DFT results

## Ti2CoAl3 (R-3m, No. 166), at 4 GPa
DFT (r2SCAN) results
volume per atom: 14.2 Å³/atom

## half-Heusler yttrium platinum antimonide
DFT (r2SCAN) results
volume per atom: 23.8 Å³/atom
experiment: volume 23.05 Å³/atom (diffraction)

## PbSi3C3Sn (Pm, No. 6)
DFT-PBEsol results
volume per atom: 15.7 Å³/atom

## Ag3Tl3Te4Se2 (C2/m, No. 12)
DFT-PBEsol results
volume per atom: 25.6 Å³/atom

## Rb3AlGa2O6 (C2/m)
MACE-MPA-0 (machine-learned potential) results
volume per atom: 13.3 Å³/atom

## SrAg6F8 (R-3, No. 148), +1.5% axial strain in the [1-100] direction
DFT (r2SCAN) results
volume per atom: 15.6 Å³/atom

## ordered Sn0.5Ge0.25Si0.25 (I212121, No. 24)
DFT (r2SCAN) results
volume per atom: 27.7 Å³/atom

## MoIr2Ga (P4/mmm, No. 123)
DFT (r2SCAN) results
volume per atom: 14.3 Å³/atom

## ordered AuGa0.5Al0.5Se2 (I-42m, No. 121)
rMS-RPBEl results
volume per atom: 24.8 Å³/atom

## Ca3LaFe4C4 (I4mm), -1.5% biaxial strain in the (100) plane
DFT (r2SCAN) results
volume per atom: 15.8 Å³/atom

## TaMo5 (Cmmm), at 5 GPa
PET-OMat-S (machine-learned potential) results
volume per atom: 15.8 Å³/atom

## PbSi7C8 (F-43m, No. 216)
vdW-DF2 results
volume per atom: 11.8 Å³/atom

## BeCdSeTe (Cc)
SevenNet-0 (machine-learned potential) results
volume per atom: 25.6 Å³/atom

## ordered Hg0.25Cd0.75O (Pmmm, No. 47), -1.5% axial strain in the [010] direction
DFT (r2SCAN) results
volume per atom: 13.3 Å³/atom

## Co4N (Pm-3m), +1.6% biaxial strain in the (001) plane
DFT-PBEsol results
volume per atom: 10.1 Å³/atom

## InAs (indium(III) arsenide) (Pa-3, No. 205)
PET-MAD-S 1.6+D3(BJ) (machine-learned potential) results
volume per atom: 25.6 Å³/atom
experiment: InAs (F-43m): volume 27.79 Å³/atom (diffraction)

## Sn3S2Se4 (Cm, No. 8)
rVV10 results
volume per atom: 25.9 Å³/atom

## ordered AlAs0.25Sb0.75 (P-4m2, No. 115), +2% axial strain in the [100] direction
DFT-PBEsol results
volume per atom: 27.9 Å³/atom

## Hf3CP2 (Immm, No. 71)
optB86b-vdW results
volume per atom: 16.0 Å³/atom

## Pt3Au2 (P-3m1, No. 164), +1% (11-20) biaxial strain
DFT (r2SCAN) results
volume per atom: 16.3 Å³/atom

## Rb2NaBeF6 (Fm-3m, No. 225)
DFT (r2SCAN) results
volume per atom: 13.6 Å³/atom

## ordered Hf0.5Ti0.5V2 (F-43m, No. 216)
HISS+SOC results
volume per atom: 15.3 Å³/atom

## FrCdI3 (Pm-3m)
hybrid DFT (HSE06) results
volume per atom: 43.3 Å³/atom

## ordered Sn0.3Si0.7 (I-4m2, No. 119), -1.5% (001) biaxial strain
HSE12s results
volume per atom: 23.4 Å³/atom

## WP4 (C2/m, No. 12)
vdW-DF3-opt1 results
volume per atom: 16.4 Å³/atom

## CdAlSbS (R3m)
HISS results
volume per atom: 27.0 Å³/atom

## InGaO3 (R3c)
DFT-PBEsol results
volume per atom: 11.0 Å³/atom
experiment: InGaO3 (P63/mmc): volume 11.42 Å³/atom (diffraction)

## Sc6NiPd2Zn3 (Cmmm, No. 65)
MACE-MPA-0 (machine-learned potential) results
volume per atom: 18.0 Å³/atom

## vacancy-ordered double perovskite cesium hexabromotellurate
DFT (LDA) results
volume per atom: 32.7 Å³/atom
experiment: volume 35.71 Å³/atom (diffraction)

## GaB2P3 (Imm2, No. 44)
rVV10 results
volume per atom: 14.5 Å³/atom

## Ti2Ru3Ni (R-3m)
DFT (r2SCAN) results
volume per atom: 14.4 Å³/atom

## WRuAl2 (Ama2, No. 40)
DFT (r2SCAN) results
volume per atom: 14.5 Å³/atom